Computed values

Task: estimate the LDA result for TiNbSr2O6 (#123).
Answer: DOS near E_F (about ±0.2 eV) 0.199 states/eV per atom

Q: What does MS2 give for ordered PtGe0.5Si0.5 (#11) (cell parameters taken from Ni2GeSi)?
A: The DOS near E_F (about ±0.2 eV) is 0.193 states/eV per atom.

Q: What does PBEsol give for AgMo (#65) ((010)-plane biaxial strain: +1.2%)?
A: The DOS near E_F (about ±0.2 eV) is 0.675 states/eV per atom, the mean Fermi velocity ⟨v_F⟩ is 5.615 10⁵ m/s, the strain energy E_s is 1.283 meV atom⁻¹ and the average in-plane stress (tensile positive) is 1.084 GPa.

Task: estimate the LDA result for SnVS4 (#10) (uniaxial [001] strain of +0.8%).
Answer: DOS near E_F (about ±0.2 eV) 0.461 states/eV per atom, electron spin polarization in an energy window around E_F 33.51 %, maximum spin magnetic moment on a single atom 0.710 μB, strain energy E_s 0.559 meV atom⁻¹ and uniaxial normal stress (compression negative) 1.096 GPa

Task: estimate the PBEsol result for Ni3Co3FeMn (#99) ((001)-plane biaxial strain: +0.75%).
Answer: DOS near E_F (about ±0.2 eV) 1.200 states/eV per atom, electron spin polarization in an energy window around E_F -2.43 %, maximum spin magnetic moment on a single atom 2.647 μB, strain energy E_s 0.792 meV atom⁻¹ and average in-plane stress (tensile positive) 1.892 GPa

Task: estimate the r2SCAN result for ordered W0.5Mo0.5C (#25) (uniaxial [010] strain of -0.8%).
Answer: DOS near E_F (about ±0.2 eV) 0.170 states/eV per atom, mean Fermi velocity ⟨v_F⟩ 5.179 10⁵ m/s and strain energy E_s 1.264 meV atom⁻¹

Task: estimate the PBEsol result for fcc Ir (Fm-3m).
Answer: DOS near E_F (about ±0.2 eV) 0.890 states/eV per atom, mean Fermi velocity ⟨v_F⟩ 8.073 10⁵ m/s, Voigt–Reuss–Hill shear modulus 243.9 GPa, isotropic Young's modulus in the Voigt–Reuss–Hill (VRH) scheme 604.9 GPa, single-crystal elastic constant C11 643.0 GPa and single-crystal elastic constant C12 260.3 GPa
When it is measured, the shear modulus is 220 GPa (fcc), the Young's modulus is 528 GPa (fcc), the C11 is 580 GPa (single crystal, 300 K) and the C12 is 242 GPa (single crystal, 300 K).

Q: What does LDA give for In3Ag7 (#156)?
A: The DOS near E_F (about ±0.2 eV) is 0.316 states/eV per atom.

Q: What does PBE give for PdCo2Si6 (#71)?
A: The DOS near E_F (about ±0.2 eV) is 0.295 states/eV per atom.

Q: What does PBEsol give for Al3TiN4 (#215) (P = 4 GPa)?
A: The DOS near E_F (about ±0.2 eV) is 0.461 states/eV per atom.

Task: estimate the LDA result for NiCoTiSi6 (#156) (shear strain of +4.5% between the [0001] and [11-20] directions).
Answer: DOS near E_F (about ±0.2 eV) 0.258 states/eV per atom

Q: What does PBE give for CdBeNF (#156) (P = 5 GPa)?
A: The DOS near E_F (about ±0.2 eV) is 0.159 states/eV per atom.

Q: What does LDA give for Al5CuAu4 (#187)?
A: The DOS near E_F (about ±0.2 eV) is 0.388 states/eV per atom.

Q: What does RPBE give for VCoO4 (#65) (+1% (010) biaxial strain, out-of-plane dimension fixed)?
A: The DOS near E_F (about ±0.2 eV) is 0.505 states/eV per atom.

Task: estimate the revPBE result for Co2PtTiSi4 (#6) (P = 10 GPa).
Answer: DOS near E_F (about ±0.2 eV) 0.505 states/eV per atom

Q: What does PBEsol give for TiMoPt2Ni2 (C2/m)?
A: The DOS near E_F (about ±0.2 eV) is 0.791 states/eV per atom.

Q: What does TPSS give for hcp Pt?
A: The DOS near E_F (about ±0.2 eV) is 1.754 states/eV per atom and the mean Fermi velocity ⟨v_F⟩ is 3.997 10⁵ m/s.

Task: estimate the r2SCAN result for ordered Hf0.75Ti0.25N (#221) ((111)-plane biaxial strain: -1%).
Answer: DOS near E_F (about ±0.2 eV) 0.356 states/eV per atom, strain energy E_s 3.616 meV atom⁻¹ and average in-plane stress (tensile positive) -5.188 GPa

Task: estimate the PBEsol result for ordered Si0.5Ge0.25Sn0.25 (#156) (uniaxial [11-20] strain of -0.8%).
Answer: DOS near E_F (about ±0.2 eV) 0.070 states/eV per atom, strain energy E_s 0.538 meV atom⁻¹ and uniaxial normal stress (compression negative) -0.860 GPa

Task: estimate the PBEsol result for GaBiTe2H2 (#25).
Answer: DOS near E_F (about ±0.2 eV) 0.280 states/eV per atom

Q: What does PBE give for Nb4CN2 (I4/mmm)?
A: The DOS near E_F (about ±0.2 eV) is 0.473 states/eV per atom.

Q: What does vdW-DF-cx give for CdCaO2 (#123) (cell parameters taken from CaCuO2) (remark: doubtful: the k-mesh, or the interpolation on it, may be too coarse)?
A: The DOS near E_F (about ±0.2 eV) is 0.138 states/eV per atom.

Task: estimate the PBE result for 4H-Ag (shear strain of +4.5% between the [0001] and [11-20] directions) (remark: doubtful: the differences between the cells may be largely numerical noise or rounding).
Answer: DOS near E_F (about ±0.2 eV) 0.280 states/eV per atom

Task: estimate the PBEsol result for ZrFe2BaO6 (#123).
Answer: DOS near E_F (about ±0.2 eV) 0.526 states/eV per atom, electron spin polarization in an energy window around E_F -62.98 % and maximum spin magnetic moment on a single atom 2.105 μB